First-principles data

NaCdAs (space group P63mc)
functional: r2SCAN+rVV10
cell volume per atom: 22 Å³/atom
expt.: NaCdAs (Pnma): volume 22.71 Å³/atom (diffraction)

Pd₁₁Ni₃Sb₂(001) surface (space group C2/m, no. 12)
functional: DFT (r2SCAN)
E_surf: 1.3 J m-2

PdNi₅O₈ (space group Pmmm, no. 47)
functional: DFT (r2SCAN)
rigidity modulus: 77 GPa
tensile modulus: 199 GPa

SnPb₃AuKRbCs (space group Pc, no. 7)
functional: r2SCAN+rVV10
bulk modulus B: 17 GPa

InMgSiN₃ (space group Pna2₁, no. 33)
functional: DFT (r2SCAN)
total magnetic moment per atom: 0.0 μB/atom

HfCrBaO₆ (space group P1̄, no. 2)
functional: DFT (r2SCAN)
cell volume per atom: 14 Å³/atom

hafnium mononitride (space group P6₃/mmc, no. 194)
functional: DFT (r2SCAN)
total magnetic moment per atom: 0.0 μB/atom

HfScLaO₅ (space group C2/m, no. 12)
functional: DFT (r2SCAN)
density: 6.77 g/cm3
formation energy ΔEcp relative to the most competing phases: 180 meV atom⁻¹
cohesion energy: 7.24 eV per atom

CuAgBaSiSe₄(101) surface (space group I4̄, no. 82)
functional: r2SCAN+rVV10
remark: perhaps lowered by a distortion
E_surf: 0.6 J m-2

GaCuBaP₂ (space group Cmc2₁, no. 36)
functional: hybrid DFT (HSE06)
computed smallest direct gap: 0.41 eV
density: 5.15 g/cm3

ZnCN2 (space group R3m)
functional: r2SCAN+rVV10
formation enthalpy: -0.1 eV per atom

Li2CuNbS4 (space group I-4)
functional: DFT (r2SCAN)
bulk modulus B: 42 GPa

TiRhInO₅ (space group P1̄, no. 2)
functional: DFT (r2SCAN)
computed smallest direct gap: 1.85 eV

TiY₂N₂ (space group Cm, no. 8)
functional: DFT (r2SCAN)
formation enthalpy: -1.6 eV per atom

aluminium fluoride (space group R3m, no. 160)
functional: DFT (r2SCAN)
cell volume per atom: 13 Å³/atom
expt.: AlF3 (R-3c): volume 10.90 Å³/atom (diffraction)

AlTh2ON3 (space group I4mm)
functional: DFT (r2SCAN)
formation enthalpy: -2.2 eV per atom

Fe2ScSbS5 (space group P-1)
functional: r2SCAN+rVV10
formation enthalpy: -0.9 eV per atom

LiSi₂BN₄ (space group I4̄, no. 82)
functional: DFT (r2SCAN)
rigidity modulus: 175.7 GPa
tensile modulus: 426 GPa

MoRuScZnBa₄O₁₂ (space group Pmmn, no. 59)
functional: HSE06+D3
computed smallest direct gap: 2.65 eV
density: 6.72 g/cm3
formation energy ΔEcp relative to the most competing phases: 4 meV atom⁻¹

Co₅TeO₇ (space group P2₁, no. 4)
functional: r2SCAN+U+rVV10
largest local moment: 2.45 μB
magnetisation μ0M: 0.00 T
FM stabilisation energy against the most favourable competing order: -80 meV per magnetic atom

GaNi₃As₃ (space group Pmn2₁, no. 31)
functional: r2SCAN+rVV10
density: 7.71 g/cm3
formation energy ΔEcp relative to the most competing phases: 42 meV atom⁻¹
cohesion energy: 4.16 eV per atom
total density of states (TDOS) at EF: 0.34 per eV per atom

ScSiTe₃ (space group R3̄, no. 148)
functional: r2SCAN+rVV10
bulk modulus B: 26 GPa

Ag3F8 (space group P21/c)
functional: DFT (r2SCAN)
computed band gap: 0.7 eV

Co₃Si₅(101̄7) surface (space group R3̄m, no. 166), no spin
functional: DFT (r2SCAN)
E_surf: 1.8 J m-2